CsCl-type ErAu / optB88-vdW / mean atomic volume 22.4 Å³ per atom; vs observed: volume = 21.94 Å³/atom (diffraction)
zinc blende aluminum antimonide, using the r2SCAN-rVV10 relaxed structure / LAK / calculated direct band gap 2.35 eV; vs observed: smallest direct gap = 2.22 eV (zincblende)
rock-salt EuTe in Fm-3m / DFT (PBE) / mean atomic volume 34.9 Å³ per atom; vs observed: volume = 35.68 Å³/atom (diffraction)
Dy$_{4}$GaSbS$_{9}$ in Aea2, orthorhombic / SCAN / mean atomic volume 21.7 Å³ per atom; vs observed: volume = 21.73 Å³/atom (293 K, diffraction)
rock salt rubidium iodide / HSE06 hybrid DFT / polycrystalline shear modulus G 5.10 GPa / E (polycrystalline average) 13.0 GPa / isotropic Poisson's ratio 0.280 / C11 23.2 GPa / C12 3.2 GPa / C13 3.2 GPa; vs observed: shear modulus = 5.03 GPa, Young's modulus = 13 GPa (polycrystal, 298 K), Poisson's ratio = 0.304 (NaCl structure, polycrystal, 298 K, Voigt-Reuss-Hill average of single-crystal constants, from single-crystal elastic constants), C11 = 25.6 GPa (single crystal, 298 K, adiabatic), C12 = 3.58 GPa (single crystal, 240 K)
strontium hydroxide (Sr(OH)$_{2}$) in Pnma, orthorhombic / revPBE (remark: it relaxed far from the starting structure) / lattice constant a 12.996 Å / b lattice parameter 3.929 Å / cell length c 5.565 Å
barium iridate (BaIrO$_{3}$) in Pm$\bar{3}$m, cubic / B3LYP / ΔH$_{f}$ -1.64 eV per atom
CuSiO$_{3}$·H$_{2}$O dioptase / r2SCAN0 / calculated direct band gap 6.27 eV; vs observed: band gap = 3.8 eV (rhombohedral dioptase, hexahydrate, powder, 300 K, UV-VIS reflectance)